Calculated properties

crystal; symmetry; case; functional; result; measured
Pb3Sn2S5; R-3m; -; HISS; calculated E_g^dir 0.437 eV; -
Cs2Li3H5; C2/m; -; mTASK; calculated E_g^dir 6.732 eV; -
In2Al2SbAs3; P-4m2; -; r²SCAN; calculated E_g^dir 0.768 eV; -
CsCuC2; P42/mmc; under uniaxial strain of +1.5% in the [110] direction; HSE06; calculated E_g^dir 2.858 eV; -
SrTiF6 (strontium hexafluorotitanate); R-3m; under biaxial strain of -2.25% in the (0001) plane, other dimensions fixed; HSE06; calculated E_g^dir 6.675 eV; -
Hf2Pt2GaSb; I-42d; -; HSE06; calculated E_g^dir 1.317 eV; -
Ba3In2O6; I4/mmm; [110], [001] shear strain component = +1.5%; HSE06; "calculated E_g^dir 2.892 eV; total energy per atom referenced to zero strain 0.506 meV/atom; shear stress 0.625 GPa"; -
Bi3SbS4Br4; P1; -; r2SCAN+D3(BJ); calculated E_g^dir 2.002 eV; -
β-GaSe; P63/mmc; -; PBE0; calculated E_g^dir 2.472 eV; smallest direct gap = 1.97 eV (powder, diffuse reflectance)
AlGaN2; R3m; -; HSE06; calculated E_g^dir 3.908 eV; -
KBiHf2O6; P4mm; -; LDA; calculated E_g^dir 2.990 eV; -
Mg2SSe; R-3m; at 10 GPa; RS-DDH; calculated E_g^dir 4.257 eV; -
BaMgSe2; Cmcm; -; HSE06; calculated E_g^dir 3.043 eV; -
In3AlP4; Pmm2; using the In3AlAs4 cell parameters; HSE06; calculated E_g^dir 1.265 eV; In3AlP4 (alloy, P63mc): band gap = 2.05 eV (nanostructure, 300 K, cathodoluminescence)
chalcostibite copper antimony disulfide; -; at 2 GPa; HSE06; calculated E_g^dir 1.729 eV; CuSbS2 (Pnma) at ambient pressure: smallest direct gap = 1.45 eV (powder, diffuse reflectance)
NaCd2ScSe3S; Cm; -; r²SCAN; calculated E_g^dir 2.502 eV; -
Al2AsBi; I-42d; -; HSE06; calculated E_g^dir 1.348 eV; -
Ba2GeO4; I4/mmm; -; GW (G₀W₀@r2SCAN); calculated E_g^dir 4.984 eV; -
3R β-CuCNS; -; under uniaxial strain of -1% in the [11-20] direction; HSE06; calculated E_g^dir 3.790 eV; CuCNS (rhombohedral beta-CuCNS, R3m): smallest direct gap = 3.84 eV (film, UV-vis absorption)
Ag2Sc2S3Se; C2; -; optB88-vdW; calculated E_g^dir 2.056 eV; -
ZnAl4As4S; R3m; +2.4% biaxial strain in the (0001) plane, other dimensions held; HISS; calculated E_g^dir 2.557 eV; -
K2Se; Fdd2; -; HSE06; calculated E_g^dir 2.837 eV; -
K2CaZrS4; P2/m; -; HSE06; calculated E_g^dir 2.078 eV; -
Cd2In3GaO8; R-3m; -; HSE06; calculated E_g^dir 2.599 eV; -